alpha-GeSe, freestanding sheet, 1 ML by HSE06@PBE => computed band gap 1.6 eV; vs expt.: GeSe (Pnma): band gap = 1.26 eV (nanostructure, 4 layers, diffuse reflectance)
SnZrS4, freestanding sheet by DFT (PBEsol) => computed band gap 0.2 eV
(11-20) CuPt-ordered In0.5Al0.5P surface, 6.0 Å thick by PBE0@PBE => computed band gap 1.9 eV; vs expt.: In0.5Al0.5P (zincblende random alloy, F-43m): smallest direct gap = 2.6 eV (film, low-temperature optical absorption)
BiSbSe2Te in P2/m, sheet, 2 layers by DFT-LDA => computed band gap 0.5 eV; vs expt.: bulk BiSbSe2Te (phase not stated): band gap = 0.3 eV (single crystal, approximate, bulk gap of topological insulator)
1T-PtSe2, freestanding sheet, N = 2 layers by rev-vdW-DF2 => computed band gap 0.4 eV; vs expt.: PtSe2 (layered 1T, P-3m1): band gap = 1.8 eV (monolayer, scanning tunneling spectroscopy)
(110) Mo2Cr surface in I4/mmm, no. 139, 6.5 Å thick by r2SCAN meta-GGA (remark: doubtful) => computed band gap 0.0 eV
TiGeSi2N4O2 in P1, no. 1 by HSEsol => computed band gap 4.0 eV
In2GaAlN4 in P3m1, (11-20) surface, 8.4 Å film by PBE0@PBE => computed band gap 2.5 eV
(11-20) TlYS2 surface in R-3m, no. 166, 5.9 Å thick by WC => computed band gap 0.9 eV
(11-20) MgZn2Te3 surface in P3m1, no. 156, 6.7 Å thick by vdW-DF-cx => computed band gap 2.2 eV
BN in Fmm2, sheet, 3 layers by non-SCC DFTB+LJ (tight binding) => computed band gap 3.8 eV; vs expt.: BN (hexagonal, P63/mmc): band gap = 5.9 eV (monolayer, 298 K, approximate value)
TlBiSeTe in R3m, (11-20) surface, 8.7 Å film by DFT (PBEsol) => computed band gap 0.8 eV
ZrS, slab cut parallel to the (10-10) plane, ~12 Å thick, outermost S replaced by Se by HSE06 hybrid DFT => computed band gap 0.0 eV
MnGeCl6 in R3, no. 146, freestanding sheet, N = 2 layers by DFT-LDA => computed band gap 0.5 eV
(10-10) Ti3Nb3Bi2 surface in R32, no. 155, 10.8 Å thick by DFT (PBEsol) => computed band gap 0.0 eV
PdSn4 in Ccce by vdW-DF-cx => computed band gap 0.0 eV
(001) Li2Pt3B surface in P4332, no. 212, 5.1 Å thick by DFT (PBEsol) => computed band gap 0.0 eV; vs expt.: bulk Li2Pt3B (P4332): band gap = 0 eV (a metal, no gap)
(001) RbF surface in Fm-3m, no. 225, 13.7 Å thick by DFT (PBEsol) (remark: doubtful) => computed band gap 5.7 eV; vs expt.: bulk RbF (NaCl structure, Fm-3m): band gap = 10.3 eV
In2NP in Pmc21, (110) surface, 10.0 Å film by r²SCAN+D4 => computed band gap 0.9 eV
Nb3Cl8 in P-3m1, sheet, 2 layers by PBE+D3(BJ) => computed band gap 0.0 eV; vs expt.: bulk Nb3Cl8 (P-3m1): optical gap = 1.12 eV (100 nm, optical absorption peak)
CdI2-type HfS2, freestanding sheet, N = 2 layers by HSE06 hybrid DFT => computed band gap 2.0 eV; vs expt.: bulk HfS2 (P-3m1): band gap = 1.7 eV
(10-10) NiAs-type CrTe surface, 7.1 Å thick by DFT (PBE) => computed band gap 0.0 eV; vs expt.: bulk CrTe (B8_1 (NiAs type), P63/mmc): band gap = 0 eV (metallic, no gap)
(10-10) L11 PtAg surface in R-3m, no. 166, 6.5 Å thick by WC => computed band gap 0.0 eV
(110) ordered Sc0.5In0.5N surface in P4/mmm, no. 123, 4.6 Å thick by HSE06 hybrid DFT => computed band gap 0.6 eV